r²SCAN+rVV10 predicts that rhombohedral Tl$_3$TaSe$_2$ in R3m has a shear modulus of 13 GPa and a Young's modulus of 35 GPa. r²SCAN predicts that the (010) surface of Sr6La2Al4O15 in Cc has a surface energy of 0.99 J/m2. r²SCAN's bands fitted to HSE06's (without spin-orbit coupling) gives wurtzite BeTe (temperature: 300, bands: hse06, carriers: holes, doping: 19) a band gap of the bands used, in HSE06 of 2.92 eV. r²SCAN predicts that tetragonal CoZnInGa(112) surface in P4$_2$nm (nonmagnetic calculation) has a surface energy of 1.29 J/m2. r²SCAN predicts that orthorhombic VPd$_2$ in Immm has a bulk modulus of 178 GPa. r²SCAN gives rhombohedral Mg$_4$ScO$_5$ in R$\bar{3}$m a width of the clear window above the lowest plasmon of 4.12 eV, a width of the hyperbolic range of photon energy of 1.05 eV, a chroma C* of 30, a lightness L* of 63, a redness a* of -17 and a yellowness b* of 25. Experiment gives PdHg (P4/mmm) a formation enthalpy of -11.3 kcal/mol. r²SCAN predicts that hexagonal PdHg in P6$_3$/mmc has an energy of formation of -0.05 eV/atom. r²SCAN predicts that YBiCl6 in R3 has an energy of formation of -1.89 eV/atom. r²SCAN+rVV10 predicts that triclinic BaBS$_3$ in P1 has a calculated band gap of 1.86 eV. As measured, V2O5 (Pmmn) has a formation enthalpy of -1551 kJ/mol (powder, 298 K, standard enthalpy quoted from the CRC Handbook). r²SCAN+U+rVV10 predicts that β-V$_2$O$_5$ has an energy of formation of -2.26 eV/atom. r²SCAN gives tetragonal Ta$_2$Zn$_3$Al$_{14}$Ge in P4/nmm a ratio of the second-greatest to the greatest of the three principal plasma energies of 1, a share of sunlight that a flat surface absorbs of 22 %, a transmittance of daylight through a film 10 nm thick of 13 %, a plasmonic quality −ε1/ε2 at 633 nm of 0.79, a reflectance at 633 nm of 75 % and a contrast of the reflectance between polarisations at 633 nm of 10 points. anisotropic Eliashberg theory in PBEsol gives tetragonal Ti$_5$ON$_4$ in I4/m a superconducting temperature by anisotropic Eliashberg theory of 7.5 K. r²SCAN predicts that monoclinic Na$_4$AgPO$_4$ in P2$_1$/c has a bulk modulus of 35 GPa. r²SCAN gives the (11-20) surface of ScSbS3 in R3c a surface energy of 0.38 J/m2. r²SCAN+rVV10 gives the (01-1) surface of (C2H6)(CH4)(HCl)2(PCl2F) in P1 a surface energy of 0.07 J/m2. perturbation theory (r²SCAN) gives rhombohedral CaSb$_2$Te$_4$ in R$\bar{3}$m (temperature: 600, bands: hse06, carriers: holes, doping: 19) an electronic permittivity, as AMSET was given it of 17.2. r²SCAN gives Mo4Ga3Al17 in R32 an energy of formation of -0.23 eV/atom. r²SCAN gives BiHgSbS4 in C2/m an electronic permittivity by r2SCAN of 9.60. r²SCAN+U gives monoclinic FeNbO$_4$(001) surface in C2/m a surface energy of 0.69 J/m2. In the lab, Nd2O3 (P-3m1) shows a band gap of 4.4 eV (optical measurement). In the lab, Nd2O3 (C-form, Ia-3) shows an optical gap of 4.0 eV (film, 298 K, UV absorption edge). HSE predicts that trigonal Nd$_2$O$_3$ in P$\bar{3}$m1 (remark: 4f levels left out) has a calculated least direct gap of 5.66 eV and a calculated band gap with spin-orbit coupling of 5.25 eV. GGA-PBEsol gives orthorhombic TiPdPb(201) surface in Pnma (remark: perhaps lowered by a distortion) a surface energy of 1.41 J/m2. r²SCAN predicts that KGa2F6 in Fm-3m has a contrast of the reflectance between polarisations at 633 nm of 0 points, a mean ε2 of the transitions between bands from 800 to 2500 nm of 0.0, a mean absorption of a small sphere in water from 700 to 1350 nm of 71.6 μm² per μm³ and a mean absorption of a small sphere in water from 400 to 700 nm of 3.6 μm² per μm³. r²SCAN predicts that orthorhombic MgGa$_2$SiN$_4$ in Pmn2$_1$ has a net moment of 0.00 μB/atom. r²SCAN predicts that the (001) surface of MgFe2As2 in P2/c has a surface energy of 0.70 J/m2. r²SCAN+D4 gives rhombohedral Hf$_2$Al$_4$C$_5$(0001) surface in R$\bar{3}$m a work function of 4.14 eV. AMSET in r²SCAN gives orthorhombic CaTi$_2$O$_5$ in Cmcm (temperature: 300, carriers: holes, doping: 19) a Seebeck coefficient with 10¹⁹ holes per cm³ at 300 K by AMSET of 363 μV/K. r²SCAN predicts that monoclinic ScTeS in C2/m has a volume of 27.5 Å³/atom. Boltzmann equation in the hybrid HSE06 predicts that rhombohedral CrMoF$_6$ in R$\bar{3}$ (temperature: 300) has a mean width of the phonons, as a share of their frequency, at 300 K by the Boltzmann equation in HSE06 of 2.07 % and a share of the lattice thermal conductivity that is tunnelling between modes at 300 K by the Boltzmann equation in HSE06 of 4.31 %. r²SCAN predicts that tetragonal NiRuAl$_2$(100) surface in P4/mmm (nonmagnetic calculation) has a surface energy of 2.33 J/m2. HSE gives monoclinic LaSbS$_4$ in Pc a volume of 22.9 Å³/atom. r²SCAN gives tetragonal FeCoPt(101) surface in I4mm a surface energy of 2.19 J/m2. r²SCAN gives monoclinic Be$_2$InGa$_3$Sn$_2$As$_8$(11$\bar{1}$) surface in P2 (remark: may be polar) a surface energy of 0.85 J/m2.